DFT results

Al₅Mo (space group R32) by DFT-PBEsol → density of states within about 0.2 eV of the Fermi level 0.269 states/eV per atom, shear modulus (Hill average) 90.92 GPa, Young's modulus (Hill average) 219.7 GPa, elastic constant C11 222.9 GPa, elastic constant C12 56.94 GPa, elastic constant C13 74.09 GPa
NiSc₂In (space group P4/mmm) by BEEF-vdW → volume 19.5 Å³ per atom
C₅FeS₅ (space group C2/c) by mBJ → calculated band gap 2.38 eV
Sc₂ZnGeO₆ (space group P4/mmm) by DFT-r2SCAN → volume 10.5 Å³ per atom
MgGeN2 (space group R-3m) by SevenNet-0 (machine-learned potential) → volume 9.9 Å³ per atom
Au2Cu3NiSn2 (space group Amm2) by DFT-PBEsol → energy of formation -0.03 eV per atom
Bi₃AgAs₂Te₂ (space group P4̄m2) by DFT (LDA) → density of states within about 0.2 eV of the Fermi level 0.359 states/eV per atom
Sr2AgCuS2F2 (space group P-4m2) by AM05 → calculated smallest direct gap 1.438 eV
PtCo (space group P4/nmm) by DFT (LDA) → elastic constant C12 143.5 GPa, elastic constant C13 212.3 GPa, elastic constant C33 364.1 GPa, elastic constant C44 138.4 GPa, largest spin moment on one atom 1.761 μB, orbital moment of the most magnetic element 0.054 μB [observed: PtCo (P4/mmm): ordered moment = 1.7 μB (powder, for Co, neutron diffraction)]
Ga₄CoMn₃Y₂ (space group P4̄m2) by PET-OMat-S (machine-learned potential) (remark: not the ground state) → elastic constant C44 47.40 GPa, Poisson's ratio (Hill average) 0.331
ordered AgIn₀.₅Ga₀.₅Se₀.₅Te₁.₅ (space group P1), 67% unlike-species pairs, P1 ordering by DFT-r2SCAN → volume 30.8 Å³ per atom
Cu₃Pd₅ (space group P6₃/mcm) by MACE-MPA-0 (machine-learned potential) → energy of formation 0.02 eV per atom
TaSrNO₂ (space group Pmc2₁), ε_[010] = +2%, uniaxial by DFT-HSE06 → calculated smallest direct gap 2.456 eV, median energy of the optical transitions 8.157 eV, energy relative to the unstrained cell 3.714 meV/atom, uniaxial stress, positive in tension 4.494 GPa [observed: unstrained TaSrNO2 (alloy, I4/mcm): band gap = 2.11 eV]
AlYGeO₅ (space group Pbam), applied [100]–[001] shear of +2.25% by MACE-MPA-0 (machine-learned potential) → energy relative to the unstrained cell 1.758 meV/atom, shear stress 2.273 GPa
GaAg₈ (space group I4/mmm) by GFN1-xTB (tight binding) (remark: without LO-TO splitting) → top optical phonon 151 cm⁻¹
C₈H₂Cl₄O₄ (space group C2/m), in the C₈H₂Br₄O₄ lattice by HSE06+D3(BJ) → calculated smallest direct gap 4.717 eV